Computed values

[DFT (r2SCAN)] YCuS2 in Pnma: mean atomic volume = 20.7 Å^3/atom [expt.: volume 21.06 Å³/atom (diffraction)]
[DFT (r2SCAN)] (10-10)-oriented TmIr3B2 surface in P6/mmm, terminated by TmIr over B and, on the other side, terminated by B over 2 Ir: mean surface excess energy per unit area = 2.30 J m-2, mean tensile surface stress averaged over in-plane directions = 1.2 N/m
[hybrid DFT (HSE06)] α-quartz GeO2, yttrium-hydrogen pair (Y(Ge)–H(i)) (remark: the host may rearrange around Y_Ge–H_i(+2); Y_Ge can rearrange into a lower defect; the host may rearrange around Y_Ge(+2); a lower state of Y_Ge(+2) may be missing): complex binding energy (Fermi level at the host's own trapped hole's level, energy released on pairing) = 0.18 eV
[hybrid DFT (HSE06)] (100)-oriented monoclinic CsHSO4 surface, terminated by O over O and Cs, from the bulk band edges: valence band maximum below the vacuum level = 8.14 eV
[DFT (r2SCAN)] epsilon-TaN in P-62m, dilute yttrium-on-tantalum substitution (Y(Ta)) (remark: with a chemical potential of -1.69 eV for the replaced atom): solution energy relative to the elemental solute = -1.99 eV
[DFT (r2SCAN)] Ti0.5Ta0.5C in Fm-3m, random substitutional alloy: formation energy from the elements = -0.90 eV atom⁻¹
[r2SCAN with HSE06 band edges] beta-PbTeO3, oxygen interstitial (O(i)) (remark: further charges may be stable): zero-phonon line for hole capture in charge state -2 = 2.09 eV, lattice relaxation energy for hole capture by the -2 charge state = 1.16 eV, mean energy of the phonons coupled to hole capture by a centre of charge -2 = 31 meV, lower-bound estimate of the Huang–Rhys parameter S for hole trapping in charge state -2 = 37.7, ΔE_b (classical, nonradiative hole capture, q = -2) = 0.19 eV, emission peak energy for radiative hole capture in charge state -2 = 0.93 eV
[hybrid DFT (HSE06)] monoclinic HfO2, sulfur-oxygen pair (S(O)–O(i)) (remark: S_O–O_i(+6) has rearranged away from the named sites; S_O–O_i(+6) may not be converged; shallow levels aren't counted): highest stable q = 6 e
[DFT (r2SCAN)] (01-1)-oriented In4Sn3O12 surface in P1, terminated by 2 O over O, 2 O and InO, from the bulk band edges: electron affinity (EA) = 5.59 eV
[r2SCAN+rVV10] Ba2AlS4 in P-1, (001) surface, ending in Ba over S, from the bulk band edges: valence band maximum below the vacuum level = 3.87 eV
[DFT (r2SCAN)] MgAg3Zn4 in Immm, (001) surface, ending in half a plane of Zn over AgZn: work function = 4.09 eV
[r2SCAN+rVV10 with HSE06 band edges] NaP15 in P-1, nitrogen-on-phosphorus substitution (N(P)), Wyckoff position 2i (0.11, 0.91, 0.35), at the chemical potential limit that most favours the defect: ΔE_f(q = 0) with the Fermi energy at the VBM = 0.95 eV